First-principles data

Task: estimate the HSEsol result for V3N in P6322 (on the lattice of W3N).
Answer: lowest zone-center optical phonon frequency (negative if imaginary) -111.2 cm⁻¹

Q: What does DFT (r2SCAN) give for V2GaN in R-3m?
A: The ρλ perpendicular to the c-axis is 7.442 10⁻¹⁶ Ω m² and the bulk resistivity × MFP, c direction is 6.780 10⁻¹⁶ Ω m².

Task: estimate the DFT (PBEsol) result for ZnScAlSSe3 in P1.
Answer: ΘD (elastic) 203.4 K

Task: estimate the DFT (r2SCAN) result for InAl2AsSb2 in Cm.
Answer: maximum phonon frequency at Γ (simulation cell) 330.8 cm⁻¹

Q: What does MACE-MPA-0 (machine-learned potential) give for RbAg3TeSe in P3m1?
A: The elastic stiffness coefficient c44 is 7.69 GPa, the maximum phonon frequency at Γ (simulation cell) is 244.0 cm⁻¹, the isotropic Poisson ratio (VRH) is 0.274, the polycrystalline longitudinal sound velocity is 2.076 km/s, the polycrystalline shear wave velocity is 1.158 km/s and the ΘD (elastic) is 116.9 K.

Task: estimate the PBE0-1/3 result for GeClBr in Pnma (fixed GeClI cell).
Answer: theoretical lowest direct band-gap energy E_dir 4.716 eV

Q: What does vdW-DF2 give for ZrTiAg in P4/nmm?
A: The atomic volume is 20.4 A^3/atom.

Task: estimate the DFT (r2SCAN) result for ordered Mg0.5Hg0.5S in R-3m.
Answer: theoretical Eg 1.87 eV

Q: What does rev-vdW-DF2 give for CsTlGeCl5Br in Imm2?
A: The me* is 0.44 m₀.

Q: What does DFT (r2SCAN) give for Y3Sc2Al2N7 in R-3m?
A: The atomic volume is 11.9 A^3/atom.

Task: estimate the DFT (r2SCAN) result for Ta3In in Pm-3n.
Answer: mass density 14.68 g/cm^3, nearest-neighbor distance averaged over all atoms 2.728 Å, unit cell dimension a 5.299 Å and min. NN distance for In 2.962 Å

Q: What does HISS give for KAlSiO4 in I-4?
A: The theoretical lowest direct band-gap energy E_dir is 7.390 eV.

Q: What does hybrid DFT (HSE06) give for InAl5AsSb5 in P3m1?
A: The theoretical lowest direct band-gap energy E_dir is 1.158 eV.

Task: estimate the DFT (r2SCAN) result for Ga2Y3N5 in R3m.
Answer: lowest zone-center optical phonon frequency (negative if imaginary) 28.88 cm⁻¹, relative permittivity εr (electronic contribution, averaged over directions) 6.701 and directionally averaged long-wavelength refractive index 2.589

Experimentally, InN (F-43m) has a highest zone-centre phonon of 457 cm⁻¹ (film, Raman scattering).
Q: What does hybrid DFT (HSE06) give for rocksalt InN in Fm-3m (biaxial ε∥ = -1.6%, (110) plane) (remark: without LO-TO splitting)?
A: The highest optical phonon frequency at Γ is 339 cm⁻¹.

Q: What does DFT (PBEsol) give for Sc2RuCo3 in R-3m?
A: The N(E) within ~0.2 eV of EF is 1.128 states/eV per atom, the spin polarisation of the electronic states near the Fermi level is -22.30 % and the maximum site-projected spin moment is 0.562 μ_B.

Task: estimate the PET-MAD-S 1.6 (machine-learned potential) result for Y2Rh3Zn in R-3m.
Answer: lowest zone-center optical phonon frequency (negative if imaginary) 73.90 cm⁻¹

Task: estimate the DFT (r2SCAN) result for TaNbRu4Rh2 in P4/mmm.
Answer: theoretical Eg 0.00 eV

Q: What does GLLB-SC give for Al4SiGe3P4 in Cm (biaxial ε∥ = +2%, (001) plane)?
A: The theoretical Eg is 0.82 eV.

Q: What does DFT (PBEsol) give for NbCu2 in Immm (fixed NbNi2 cell)?
A: The N(E) within ~0.2 eV of EF is 0.625 states/eV per atom and the average Fermi velocity is 3.771 10⁵ m/s.

Q: What does hybrid DFT (HSE06) give for LiAlS2 in R-3m?
A: The enthalpy of formation is -1.34 eV per atom.

Task: estimate the MACE-MPA-0 (machine-learned potential) result for TaNi6Cd in P4/mmm.
Answer: elastic stiffness coefficient c44 102.2 GPa, isotropic Poisson ratio (VRH) 0.292, polycrystalline longitudinal sound velocity 5.257 km/s, polycrystalline shear wave velocity 2.848 km/s and ΘD (elastic) 405.7 K

Q: What does r2SCAN+D4 give for MgCd2HgS2Se2 in Pm?
A: The me* is 0.14 m₀.

In the lab, Fe3Ga (Fm-3m) shows an ordered moment of 1.7 μB (for Fe).
Q: What does TM give for Fe3Ga in Immm?
A: The N(E) within ~0.2 eV of EF is 0.554 states/eV per atom, the average Fermi velocity is 3.888 10⁵ m/s, the spin polarisation of the electronic states near the Fermi level is -21.26 % and the maximum site-projected spin moment is 2.423 μ_B.

Q: What does PET-OMAD-S (machine-learned potential) give for MgZn2S3 in Imm2?
A: The atomic volume is 20.3 A^3/atom.

Q: What does PET-OMAD-S (machine-learned potential) give for NaLiIn2Te4 in I-4 (shear strain of +3% between the [001] and [100] directions)?
A: The E_strained − E_unstrained is 0.829 meV/atom and the τ_shear is 0.233 GPa.

Q: What does DFT (r2SCAN) give for MgPt5 in Cmmm (uniaxial strain ε = -0.75% along [100])?
A: The N(E) within ~0.2 eV of EF is 0.757 states/eV per atom.

Q: What does LDA (VWN) give for AlBN2 in P-4m2?
A: The theoretical lowest direct band-gap energy E_dir is 3.039 eV.

Task: estimate the DFT (r2SCAN) result for LiAlSe2 in I4/mcm.
Answer: harmonic average of the effective mass of holes over crystal directions 0.728 m₀

Task: estimate the B3PW91 result for Bi2As2STe5 in R3m.
Answer: theoretical Eg 1.06 eV

Task: estimate the sX-LDA result for ordered SrS0.8Se0.2 in C2/m.
Answer: theoretical Eg 2.74 eV

Q: What does DFT (r2SCAN) give for Ca2AuGa3 in Cm?
A: The atomic volume is 21.1 A^3/atom.